Computed values

We ran DFT (r2SCAN) on tetragonal In4CoMgSr (P4/mmm) and found that its average volume per atom is 24.1 Å^3/atom.

When tetragonal HfSrO3 is calculated with PBE0, the average volume per atom is 13.7 Å^3/atom.

When trigonal PdAg2F6 (P-3m1) is calculated with r²SCAN+rVV10, the average volume per atom is 12.2 Å^3/atom.

When monoclinic ReW2TlTe3 (P21/m) (no spin) is calculated with DFT (r2SCAN), the average volume per atom is 26.7 Å^3/atom.

When Li3Pt2Cu3Au4 (P4/mmm) is calculated with DFT (r2SCAN), the average volume per atom is 14.1 Å^3/atom.

When SbBO4 (I41/amd) is calculated with DFT-PBE, the average volume per atom is 9.4 Å^3/atom.

We ran DFT (r2SCAN) on orthorhombic InGd3Si (Cmmm) and found that its average volume per atom is 27.0 Å^3/atom.

When trigonal NbTaMgBa3O9 (P3m1) is calculated with DFT (r2SCAN), the average volume per atom is 13.7 Å^3/atom.

We ran DFT (r2SCAN) on monoclinic CuK3F6 (P21/c) and found that its average volume per atom is 16.0 Å^3/atom.

When trigonal UMg2N2 (P-3m1) is calculated with DFT (r2SCAN), the average volume per atom is 13.1 Å^3/atom.

When TiCoPd2 (P4/mmm) (no spin) is calculated with DFT (r2SCAN), the average volume per atom is 13.6 Å^3/atom.

When orthorhombic Ni5BaSb3 (Cmcm) is calculated with DFT (r2SCAN), the average volume per atom is 18.3 Å^3/atom.

When RbMgTaO4 (P21/m) is calculated with hybrid DFT (HSE06), the average volume per atom is 15.6 Å^3/atom.

We ran r²SCANh on orthorhombic BeZnSe2 (C222) and found that its average volume per atom is 19.7 Å^3/atom.

We ran DFT (r2SCAN) on Na2SiSe3 (Cmc21) and found that its average volume per atom is 27.8 Å^3/atom.

When tetragonal SnMnLaO (P4/nmm) is calculated with DFT (r2SCAN), the average volume per atom is 22.0 Å^3/atom.

We ran r²SCANh on tetragonal AgCs2F6 (I4/mmm) and found that its average volume per atom is 20.6 Å^3/atom.

We ran r²SCAN+rVV10 on Li10Pd3Si2 (Cm) and found that its average volume per atom is 14.2 Å^3/atom.

When hexagonal Ir2LaB3 (P6/mmm) is calculated with DFT (r2SCAN), the average volume per atom is 13.6 Å^3/atom.

We ran DFT (r2SCAN) on tetragonal NbNa7SiS8 (P-4) and found that its average volume per atom is 23.2 Å^3/atom.

We ran r²SCANh on monoclinic Pb2BaTeO6 (C2/m) and found that its average volume per atom is 16.8 Å^3/atom.

When cubic TeBr4 (I-43m) is calculated with r²SCAN+D4, the average volume per atom is 35.2 Å^3/atom.

When rhombohedral AgRb2F (R-3m) is calculated with DFT (r2SCAN), the average volume per atom is 31.6 Å^3/atom.

When monoclinic CuBF5 (P21) is calculated with DFT (r2SCAN), the average volume per atom is 13.9 Å^3/atom.

We ran DFT (r2SCAN) on monoclinic CuAgF5 (C2/c) and found that its average volume per atom is 13.2 Å^3/atom.

When monoclinic Hf2GeO6 (C2/c) is calculated with DFT (r2SCAN), the average volume per atom is 10.7 Å^3/atom.

When monoclinic FeNiSe4 (P21/c) is calculated with r²SCAN+rVV10, the average volume per atom is 16.9 Å^3/atom.

When AuCl2 (P-1) is measured, the volume is 25.38 Å³/atom (diffraction). When AuCl2 (P-1) is calculated with r²SCAN+D4, the average volume per atom is 25.4 Å^3/atom.

We ran DFT (r2SCAN) on rhombohedral AlLi3F6 (R3) and found that its average volume per atom is 9.2 Å^3/atom.

We ran r²SCAN+rVV10 on monoclinic NiTa2Te2 (C2/m) and found that its average volume per atom is 23.4 Å^3/atom.

When tetragonal CrSrHO2 (P4/mmm) is calculated with DFT (r2SCAN), the average volume per atom is 11.0 Å^3/atom.

We ran DFT (r2SCAN) on monoclinic RhKF7 (C2/m) and found that its average volume per atom is 15.0 Å^3/atom.